B4 MgSe; PBEsol+D3(BJ)+SOC; wavenumber of the lowest-lying optical phonon at the Brillouin zone centre (negative if imaginary): 50.79 cm^-1
InGaPAs in R3m, -3% biaxial strain in the (0001) plane; r2SCAN meta-GGA; E(ε) − E(0): 21.50 meV atom⁻¹; direction-averaged in-plane stress σ_ip (positive for tension): -4.952 GPa
Y2PdAl6 in No. 164; optB88-vdW (remark: doubtful: it includes the strain energy of another functional's geometry); heat of formation: -0.60 eV per atom
Pb3Zn2S5 in No. 12; PET-OMAD-S (machine-learned potential); K_0: 31 GPa
PdNi4AlP in No. 123; SevenNet-0 (machine-learned potential); isotropic shear modulus μ (Hill approximation): 52.18 GPa; Young's modulus (Voigt–Reuss–Hill average): 142.9 GPa; elastic constant C11: 232.8 GPa; elastic constant C12: 186.2 GPa; elastic constant C13: 138.6 GPa; elastic constant C33: 250.0 GPa
ordered Al0.8Ga0.2Sb0.8As0.2 in No. 44; PET-MAD-S 1.6 (machine-learned potential); wavenumber of the lowest-lying optical phonon at the Brillouin zone centre (negative if imaginary): 50.40 cm^-1
AlB2-type TiB2; HSE06 hybrid DFT (remark: doubtful: it includes the strain energy of another functional's geometry); heat of formation: -1.16 eV per atom; vs observed: formation enthalpy -294.1 kJ/mol (298 K, calorimetry)
Cr2TiNbHf2N6 in No. 5; r2SCAN meta-GGA; calculated band gap E_g: 0.00 eV